SCAN+rVV10 run on BaSrHf2O6 (R3), at 10 GPa finished: mean atomic volume = 14.0 Å3/atom
r²SCAN run on Mg2ZnCd3Se3Te3 (Cm) finished: min. optical phonon freq. at Γ (imag. as negative) = 39.83 cm⁻¹
r²SCAN run on Ca₄LaYN₄ (P2/m) finished: near-Fermi-level density of states (DOS, window half-width ≈ 0.4 eV) = 0.159 states/eV per atom, highest phonon frequency at q = 0 for the cell used in the calculation = 532.2 cm⁻¹, mixing energy relative to Ca₂LaN₂ and Ca₂YN₂ in the R3̄m structure = 16.31 meV/atom
r²SCAN run on VGa (Cmcm), biaxially strained by +1.5% in the (001) plane finished: lattice parameter a = 2.733 Å, b = 10.19 Å, c = 4.053 Å, density = 7.097 g/cm³, avg. NN distance rNN = 2.539 Å, shortest V–neighbor distance in the first coordination shell = 2.554 Å
PET-OMat-S (machine-learned potential) run on AgPt₂Zn (I4̄m2) finished: elastic constant C44 = 59.64 GPa, Poisson's ratio νH in the Hill approximation = 0.394, aggregate compressional wave velocity VP = 3.759 km s⁻¹, transverse sound velocity vt of the polycrystalline aggregate = 1.572 km s⁻¹, elastic Debye temperature θD = 211.2 K
optPBE-vdW run on orthorhombic SiS₂ (Ibam), -1.5% strain applied along the [100] axis finished: theoretical electronic band gap = 2.70 eV
PBEsol+DMFT run on CoAl₇ (P2/m) finished: largest long-lived d-shell local moment in the paramagnetic state = 0.177 μ_B, largest instantaneous d-shell moment m_inst = 1.380 μ_B, quasiparticle mass renormalisation = 1.152
r2SCAN+D3(BJ) run on Sc2SiGeS6 (R3) finished: min. optical phonon freq. at Γ (imag. as negative) = 106.3 cm⁻¹
r²SCAN run on In₂Al₂NP₃ (Pmm2), -3% strain applied along the [010] axis finished: mean atomic volume = 19.7 Å3/atom
MACE-MPA-0 (machine-learned potential) run on Ta₂HfSi₃C₆ (P3m1) (remark: without LO-TO splitting) finished: top zone-centre optical mode = 684 cm⁻¹
r2SCAN+rVV10 run on ilmenite-type ZnSnO₃ (R3̄), +2.4% strain applied along the [0001] axis finished: theoretical electronic band gap = 2.19 eV; vs experiment: unstrained ZnSnO3 (R-3): band gap 3.7 eV (powder, optical absorption)
HSE06 run on Ni7Zn (Fm-3m) (remark: without LO-TO splitting) finished: top zone-centre optical mode = 281 cm⁻¹
rMS-RPBEl run on BeZnSeTe (Pmm2), +1% strain applied along the [001] axis finished: mean atomic volume = 23.1 Å3/atom
vdW-DF run on ScInBiO2 (I4mm), -2.4% biaxial strain in the (001) plane finished: theoretical electronic band gap = 0.00 eV
LDA run on MgZr₂ (C2/m) finished: theoretical electronic band gap = 0.00 eV
HSE06 run on CdCo3Ge2 (P6/mmm) finished: theoretical electronic band gap = 0.00 eV